First-principles data

## LaIrIn2 (Cmcm)
DFT-PBE results
heat of formation: -0.57 eV/atom

## NaFeIO6 (P312)
DFT-r2SCAN results
calculated density: 4.51 g/cm^3
energy above the lowest-energy combination of other phases: 10 meV per atom
E_coh: 3.67 eV/atom

## LiBaBi (P63/mmc)
r²SCAN+rVV10 results
V/N: 33.0 Å^3/atom

## Dy2AlGe2 (P4/mbm)
DFT-PBE results
heat of formation: -0.73 eV/atom

## RbFe4Nb3O12 (P1)
r²SCAN+U results
heat of formation: -2.29 eV/atom

## TiCuAl (Amm2), no spin
DFT-r2SCAN results
modulus of rigidity (G): 84 GPa
Young's modulus: 209 GPa

## AgHgSBr (Pmc21), start: r²SCAN
G0W0@r²SCAN results
smallest direct quasiparticle gap from G0W0 on top of r2SCAN: 3.00 eV
E_g,dir − E_g (G0W0 on r2SCAN): 0.14 eV

## dilithium oxide (P4/n)
DFT-r2SCAN results
V/N: 8.2 Å^3/atom
observed: Li2O (Fm-3m): volume = 8.26 Å³/atom (diffraction)

## marcasite-type FeP2 (Pnnm)
DFT-PBE results
calculated density: 5.13 g/cm^3
energy above the lowest-energy combination of other phases: -59 meV per atom
E_coh: 4.53 eV/atom
observed: density = 5.12 g/cm³ (X-ray)

## nickel diphosphide (P-1)
DFT-r2SCAN results
total magnetic moment per atom: 0.00 μ_B/atom

## Cs2TaNbO6 (C2/m)
DFT-r2SCAN results
calculated density: 5.93 g/cm^3
E_coh: 6.06 eV/atom

## Bi2Ni3Mn2O12 (R3)
DFT-r2SCAN results
total magnetic moment per atom: 0.42 μ_B/atom

## MgHgO2 (R-3m)
DFT-HSE06 results
calculated bandgap energy: 3.30 eV

## K3TbF6 (P21/c)
DFT-PBE results
calculated density: 3.29 g/cm^3
energy above the lowest-energy combination of other phases: 3 meV per atom

## BaFeGaO4 (C2)
r²SCAN+rVV10 results
heat of formation: -2.32 eV/atom

## UNi (P63/mmc)
DFT-r2SCAN results
remark: the magnetic order is undecided
total magnetic moment per atom: 0.35 μ_B/atom